When Tl2GaGe2Si2BO12 [C2/c, monoclinic] is calculated with DFT-r2SCAN, the ΔE_f is -2.17 eV/atom.
We ran DFT-HSE06 on Tl2PdSe2 [Pbam] and found that its ΔE_f is -0.45 eV/atom.
When NaHf4TiCo5Sb4Te2 [P3m1, trigonal] is calculated with DFT-r2SCAN, the ΔE_f is -0.71 eV/atom.
When CS2 [Cmce, orthorhombic] is calculated with rev-vdW-DF2, the ΔE_f is 0.31 eV/atom.
We ran DFT-r2SCAN on Sc4MgRu3 [Im-3m, cubic] and found that its ΔE_f is -0.41 eV/atom.
When Ba11InSb2As7 [Iba2, orthorhombic] is calculated with r2SCAN+rVV10, the ΔE_f is -1.32 eV/atom.
We ran DFT-r2SCAN on Ti3BeB4C [Amm2, orthorhombic] and found that its ΔE_f is -0.88 eV/atom.
When MgBe3Te4 [Pmn2_1, orthorhombic] is calculated with r2SCAN+rVV10, the ΔE_f is -0.56 eV/atom.
When SrMgCoH6 [P4/nmm, tetragonal] is calculated with DFT-r2SCAN, the ΔE_f is -0.36 eV/atom.
We ran r2SCAN+rVV10 on HfMo2O8 [P-31c] and found that its ΔE_f is -2.56 eV/atom.
We ran HSEsol on SrTiO3 [R-3c] and found that its ΔE_f is -3.39 eV/atom. In experiments on SrTiO3 (Pm-3m), the formation enthalpy is -3.477 eV/atom (298 K).
We ran r2SCAN+rVV10 on TlCuThTe3 [Cmcm, orthorhombic] and found that its ΔE_f is -0.86 eV/atom.
When CdTaS2 [P63/mmc] is calculated with rev-vdW-DF2, the ΔE_f is -0.84 eV/atom.
When Cu2Ta4O11 [C2/c, monoclinic] (no spin) is calculated with r2SCAN+U, the ΔE_f is -2.71 eV/atom.
When Cu2HgSiTe4 [Pmn2_1, orthorhombic] is calculated with DFT-r2SCAN, the ΔE_f is -0.15 eV/atom.
We ran DFT-r2SCAN on Hf2Nb3Cu2 [I4/mmm] and found that its ΔE_f is -0.08 eV/atom.
When IBr [Pnma] is calculated with r2SCAN+D4, the ΔE_f is -0.06 eV/atom. Measurements on IBr (Cmc21) find a formation enthalpy of -10.5 kJ/mol (298 K).
When ScAl14N15 [Cmc2_1, orthorhombic] is calculated with DFT-r2SCAN, the ΔE_f is -1.64 eV/atom.
When LiBa2Sr2CeCd4As7 [R3m, rhombohedral] is calculated with DFT-r2SCAN, the ΔE_f is -1.03 eV/atom.
When MnP-type PtGe is calculated with DFT-r2SCAN, the ΔE_f is -0.47 eV/atom. Measurements on it find a formation enthalpy of -91 kJ/mol (by direct synthesis calorimetry).
We ran DFT-r2SCAN on Zn3BeSe4 [P-4m2, tetragonal] and found that its ΔE_f is -0.85 eV/atom.
When Mo3Re2Tc3 [R32, rhombohedral] is calculated with DFT-r2SCAN, the ΔE_f is 0.03 eV/atom.
When Rb3Cu5O4 [P-1, triclinic] is calculated with DFT-r2SCAN, the ΔE_f is -0.90 eV/atom.
We ran r2SCAN+rVV10 on CaZr3S6 [C2/m, monoclinic] and found that its ΔE_f is -1.98 eV/atom.